Computed values

QSGW run on InSb-I, structure from r2SCAN with the rVV10 vdW correction finished: computed least direct gap = 0.37 eV [expt.: band gap = 0.24 eV (zinc blende)]
G0W0@HSE06 run on Cs2NaBiCl6 [Fm-3m], on the r2SCAN+rVV10 structure finished: computed band gap = 6.29 eV [expt.: optical gap = 3.1 eV (powder, diffuse reflectance)]
OFR2 run on spinel Sn₃N₄ [Fd-3m] finished: volume = 13.2 Å³ per atom
HSE06+D3 run on EuBiW₂O₉ [Pnma] finished: energy of formation = -2.19 eV per atom
r2SCANh run on La5Ge3 [P63/mcm] finished: volume = 30.7 Å³ per atom
r2SCAN+D4 run on RhPb [P6/mmm] finished: energy of formation = -0.13 eV per atom [expt.: formation enthalpy = -33 kJ/mol (high-temperature direct synthesis calorimetry)]
PBE0 run on Li₂PbGeS₄ [I-42m], geometry optimized with r2SCAN finished: computed band gap = 3.70 eV [expt.: optical gap = 2.41 eV (reported as an indirect gap, at an unstated temperature)]
optB86b-vdW run on BiTeCl [P6₃mc] finished: lattice constant a = 4.258 Å, lattice constant c = 12.599 Å [expt.: a = 4.245, c = 12.399 Å (hexagonal layered low-pressure phase, single crystal, single-crystal XRD)]
HSEsol run on rhombohedral perovskite PrAlO₃ finished: elastic constant C33 = 447 GPa, elastic constant C44 = 135 GPa, elastic constant C66 = 116 GPa
vdW-DF-cx run on mullite-type Bi₂Ga₄O₉ finished: energy of formation = -1.73 eV per atom
r2SCAN+rVV10 run on orthorhombic Ta₃N₅ (remark: the highest of several in any direction) finished: LO phonon at Γ = 962 cm⁻¹
r2SCAN+D3 run on cubic Laves phase LaRh₂ finished: energy of formation = -0.74 eV per atom